When KCoAsO4 (R-3) is calculated with r2SCAN+U, the largest local moment is 2.62 μB, the μ_0M_s is 0.00 T and the energy by which FM order is favored over the best competing order is -1 meV per magnetic atom. In the lab, it shows a saturation moment per atom of 0.3143 μB (powder, in a saturating field, 2 K, SQUID magnetisation).

When FeO (C2/c) (share: 14) is calculated with HSE06 with 14% exact exchange, the HSE06 gap at a Fock exchange fraction of 14% is 0.72 eV.

We ran r2SCAN+rVV10 on RhTeCl (Pmmn) and found that its total magnetic moment per atom is 0.0 μB per atom.

When Ba4Pa2O9 (P6_3/mmc) is calculated with r2SCAN, the average volume per atom is 20 Å³ per atom.

When KCdBi2 (I4/mmm) is calculated with r2SCAN, the total magnetic moment per atom is 0.0 μB per atom.

We ran r2SCAN+rVV10 on CoAuSe2Br4 (C2/c) and found that its formation energy per atom is -0.3 eV/atom.

We ran r2SCAN+rVV10 on CaAs2O6 (P-31m) and found that its shear modulus of elasticity is 75 GPa and its modulus of elasticity in tension is 190 GPa.

When AgRhF6 (R-3) is calculated with r2SCAN+rVV10 (remark: the magnetic order is undecided), the total magnetic moment per atom is 0.2 μB per atom.

We ran HSE06+D3 on LuOBr (P4/nmm) and found that its calculated VBM–CBM gap is 5.4 eV.

We ran r2SCAN+rVV10 on CsAuBr3 (I4/mcm) and found that its formation energy per atom is -1.0 eV/atom.

When KNaCrN2 (P-1) is calculated with r2SCAN, the mass per unit volume is 3.15 g/cc, the ΔE vs. competing phases is 20 meV/atom and the cohesive energy is 3.46 eV/atom.

We ran r2SCAN+rVV10 on vacancy-ordered double perovskite Cs2PdBr6 and found that its total magnetic moment per atom is 0.0 μB per atom.

We ran vdW-DF3-opt2 on AuIrS2 (R-3m) and found that its formation energy per atom is -0.3 eV/atom.

When KCuCoF7 (P2_1) is calculated with r2SCAN+U, the formation energy per atom is -2.2 eV/atom.

We ran r2SCAN+rVV10 on CeCuF6 (C2/m) and found that its mass per unit volume is 3.86 g/cc, its ΔE vs. competing phases is 78 meV/atom and its cohesive energy is 4.84 eV/atom.

When NiSbSe (P213) is calculated with PBEsol+DMFT at 600 K with a fixed double counting, paramagnetic, the DMFT bandgap E_g in the PM phase is 0.0 eV, the mass enhancement m*/m from DFT+DMFT is 1.3, the DMFT Sommerfeld coefficient C_el/T per formula unit is 4.3 mJ/(mol K²), the maximum instantaneous local moment along a single axis (DMFT) is 1.02 μB and the largest persistent on-site moment along one axis in the paramagnetic DMFT solution is 0.1 μB.

When KPO3 (Pnma) is calculated with r2SCAN, the mass per unit volume is 2.43 g/cc, the ΔE vs. competing phases is 13 meV/atom and the cohesive energy is 4.99 eV/atom. Measurements on KPO3 (phase not stated) find a density of 2.45 g/cm³ (293 K).

We ran r2SCAN+rVV10 on Cs2SnSb2S6 (P-3) and found that its mass per unit volume is 4.12 g/cc, its ΔE vs. competing phases is -9 meV/atom and its cohesive energy is 3.45 eV/atom.

When Sr3MnO5 (P4/mmm) is calculated with r2SCAN+U, the formation energy per atom is -2.8 eV/atom.

When Cs2KIrO6 (Fm-3m) is calculated with r2SCAN, the mass per unit volume is 5.43 g/cc and the cohesive energy is 3.78 eV/atom.

We ran r2SCAN on CsCuI3 (I4/mmm) and found that its average volume per atom is 39 Å³ per atom.

We ran r2SCAN+U on CuCrF6 (R-3) and found that its largest local moment is 2.18 μB, its μ_0M_s is 0.13 T and its energy by which FM order is favored over the best competing order is -136 meV per magnetic atom.

When Ba3HfTi2O9 (P6_3/mmc) is calculated with r2SCAN, the calculated lowest direct bandgap is 2.75 eV.

When YAgSe2 (I4_1md) is calculated with HSEsol, the calculated VBM–CBM gap is 1.4 eV.